Computed values

1. alpha-calcium, (111)-plane biaxial strain: +1%: PBE+D4 (remark: doubtful) Drude plasma energy (mean over directions) 3.947 eV, Drude plasma energy (in the basal plane) 4.052 eV
2. rock-salt lanthanum antimonide (Fm-3m, No. 225): DFT (PBEsol) (remark: doubtful) Drude plasma energy (mean over directions) 1.649 eV, resistivity times mean free path, ρλ (mean over directions) 93.38 10⁻¹⁶ Ω m²
3. OsSi (osmium monosilicide) (Pm-3m, No. 221): DFT (r2SCAN) Drude plasma energy (mean over directions) 6.213 eV, resistivity times mean free path, ρλ (mean over directions) 16.12 10⁻¹⁶ Ω m²
4. alpha-NbPd3: DFT (PBEsol) (remark: doubtful: the differences between the cells may be largely numerical noise or rounding) Drude plasma energy (mean over directions) 4.466 eV, resistivity times mean free path, ρλ (mean over directions) 13.20 10⁻¹⁶ Ω m²
5. hcp Zn (P63/mmc): DFT (PBE) Drude plasma energy (mean over directions) 9.011 eV, Drude plasma energy (in the basal plane) 8.428 eV, Drude plasma energy (along c) 10.08 eV, resistivity times mean free path, ρλ (mean over directions) 9.435 10⁻¹⁶ Ω m², resistivity times mean free path, ρλ (in the basal plane) 10.41 10⁻¹⁶ Ω m², resistivity times mean free path, ρλ (along c) 7.948 10⁻¹⁶ Ω m² [experiment: plasma energy 10 eV]
6. rock-salt TaC (Fm-3m): DFT (PBE) Drude plasma energy (mean over directions) 8.160 eV, resistivity times mean free path, ρλ (mean over directions) 7.072 10⁻¹⁶ Ω m² [experiment: plasma energy 7.9 eV (fit to optical phase data)]
7. rhombohedral antimony (R-3m, No. 166), 2 GPa: DFT (r2SCAN) Drude plasma energy (mean over directions) 2.836 eV, Drude plasma energy (in the basal plane) 3.219 eV, Drude plasma energy (along c) 1.847 eV, resistivity times mean free path, ρλ (mean over directions) 65.75 10⁻¹⁶ Ω m², resistivity times mean free path, ρλ (in the basal plane) 52.68 10⁻¹⁶ Ω m², resistivity times mean free path, ρλ (along c) 130.4 10⁻¹⁶ Ω m²
8. CsCl-type MgRh (Pm-3m, No. 221): DFT (PBEsol) Drude plasma energy (mean over directions) 6.988 eV, resistivity times mean free path, ρλ (mean over directions) 7.722 10⁻¹⁶ Ω m²
9. CoO2Pt delafossite, (0001)-plane biaxial strain: +3%: DFT (PBEsol) Drude plasma energy (mean over directions) 4.546 eV, Drude plasma energy (in the basal plane) 5.567 eV, resistivity times mean free path, ρλ (in the basal plane) 15.04 10⁻¹⁶ Ω m², energy relative to the unstrained cell 23.95 meV/atom, mean in-plane stress, positive in tension 12.02 GPa, mean Fermi velocity 6.625 10⁵ m/s
10. VN (vanadium nitride) (P-62m, No. 189), in the TaN lattice: DFT (PBEsol) Drude plasma energy (mean over directions) 2.612 eV, Drude plasma energy (in the basal plane) 2.692 eV, Drude plasma energy (along c) 2.445 eV, resistivity times mean free path, ρλ (mean over directions) 20.15 10⁻¹⁶ Ω m², resistivity times mean free path, ρλ (in the basal plane) 18.56 10⁻¹⁶ Ω m², resistivity times mean free path, ρλ (along c) 24.33 10⁻¹⁶ Ω m² [experiment: VN (Fm-3m): plasma energy 6.4 eV (film, 300 nm, spectroscopic ellipsometry), plasma energy 8.04 eV (film, 295 K, Drude-Lorentz fit to published optical spectra)]
11. C2HfNb (P4/mmm, No. 123), (1+1) SL: RPBE Drude plasma energy (mean over directions) 5.948 eV, Drude plasma energy (in the basal plane) 5.700 eV, Drude plasma energy (along c) 6.416 eV, resistivity times mean free path, ρλ (mean over directions) 10.28 10⁻¹⁶ Ω m², resistivity times mean free path, ρλ (in the basal plane) 11.02 10⁻¹⁶ Ω m², resistivity times mean free path, ρλ (along c) 9.059 10⁻¹⁶ Ω m²
12. VB2 (vanadium diboride) (R-3m, No. 166): DFT (r2SCAN) (remark: doubtful) Drude plasma energy (mean over directions) 1.904 eV, Drude plasma energy (along c) 1.973 eV, resistivity times mean free path, ρλ (along c) 46.36 10⁻¹⁶ Ω m²
13. AgSb (P3m1, No. 156): DFT (PBEsol) Drude plasma energy (mean over directions) 7.154 eV, Drude plasma energy (in the basal plane) 7.944 eV, Drude plasma energy (along c) 5.229 eV, resistivity times mean free path, ρλ (mean over directions) 11.00 10⁻¹⁶ Ω m², resistivity times mean free path, ρλ (in the basal plane) 9.326 10⁻¹⁶ Ω m², resistivity times mean free path, ρλ (along c) 17.15 10⁻¹⁶ Ω m²
14. AgCuSi (P63/mmc, No. 194): DFT (PBEsol) Drude plasma energy (mean over directions) 6.533 eV, Drude plasma energy (in the basal plane) 6.227 eV, Drude plasma energy (along c) 7.105 eV, resistivity times mean free path, ρλ (mean over directions) 10.24 10⁻¹⁶ Ω m², resistivity times mean free path, ρλ (in the basal plane) 11.37 10⁻¹⁶ Ω m², resistivity times mean free path, ρλ (along c) 8.554 10⁻¹⁶ Ω m²
15. CMoOTa (P3m1, No. 156), in the TaMoCN lattice: DFT (PBEsol) (remark: doubtful) Drude plasma energy (mean over directions) 5.280 eV, Drude plasma energy (in the basal plane) 6.052 eV
16. ScAuGe (P63mc), +0.5% biaxial strain in the (0001) plane: DFT (PBEsol) Drude plasma energy (mean over directions) 1.556 eV, Drude plasma energy (in the basal plane) 1.713 eV, Drude plasma energy (along c) 1.178 eV, resistivity times mean free path, ρλ (mean over directions) 71.90 10⁻¹⁶ Ω m², resistivity times mean free path, ρλ (in the basal plane) 70.03 10⁻¹⁶ Ω m², resistivity times mean free path, ρλ (along c) 75.96 10⁻¹⁶ Ω m²